Computed values

DFT (PBEsol) run on CuO (R3m), +1.6% isotropic strain within the (0001) plane finished: DOS near E_F (about ±0.2 eV) = 1.236 states/eV per atom, energy relative to the unstrained structure = 2.444 meV per atom, average in-plane stress (tensile positive) = 2.226 GPa
r2SCAN meta-GGA run on USbTe (P4/nmm) finished: DOS near E_F (about ±0.2 eV) = 0.768 states/eV per atom, spin polarization P close to the Fermi level = 80.11 %, maximum local spin moment = 2.664 μ_B; vs experiment: ordered moment 1.93 μB (tetragonal P4/nmm, single crystal, for U, magnetization)
WC run on TaMoS2Se2, sheet, +4% uniaxial strain along a shortest lattice vector finished: DOS near E_F (about ±0.2 eV) = 0.502 states/eV per atom
DFT (PBEsol) run on Ga3Ge2 (R-3m) finished: DOS near E_F (about ±0.2 eV) = 0.385 states/eV per atom
r2SCAN meta-GGA run on YNiPb2 (Cmcm) finished: DOS near E_F (about ±0.2 eV) = 0.462 states/eV per atom
r2SCAN meta-GGA run on Ir4Rh5Ni (P4/mmm), -1.5% [001] uniaxial strain finished: DOS near E_F (about ±0.2 eV) = 1.183 states/eV per atom, energy relative to the unstrained structure = 3.038 meV per atom, applied uniaxial stress (σ > 0 for tension) = -4.808 GPa
HSEsol run on Ru2MoNiAl4 (P4mm) finished: DOS near E_F (about ±0.2 eV) = 0.370 states/eV per atom
SOGGA run on NiAgCu5 (R3m) finished: DOS near E_F (about ±0.2 eV) = 0.452 states/eV per atom
r2SCAN meta-GGA run on LaAlO (P4/nmm), +2% isotropic strain within the (001) plane finished: DOS near E_F (about ±0.2 eV) = 0.490 states/eV per atom, energy relative to the unstrained structure = 6.150 meV per atom, average in-plane stress (tensile positive) = 2.186 GPa
rMS-RPBEl run on Ir2Pt (P-3m1) finished: DOS near E_F (about ±0.2 eV) = 1.092 states/eV per atom, average electron speed at the Fermi level = 4.995 10⁵ m/s
DFT (PBEsol) run on SrIr3Al2 (P6/mmm) (remark: doubtful) finished: DOS near E_F (about ±0.2 eV) = 0.491 states/eV per atom
r2SCAN meta-GGA run on V2Cr2Al5 (Immm), ε_biax = +2% in the (001) plane, all other strains zero finished: DOS near E_F (about ±0.2 eV) = 0.567 states/eV per atom, spin polarization P close to the Fermi level = -38.98 %, maximum local spin moment = 3.320 μ_B, energy relative to the unstrained structure = 12.55 meV per atom, average in-plane stress (tensile positive) = 4.277 GPa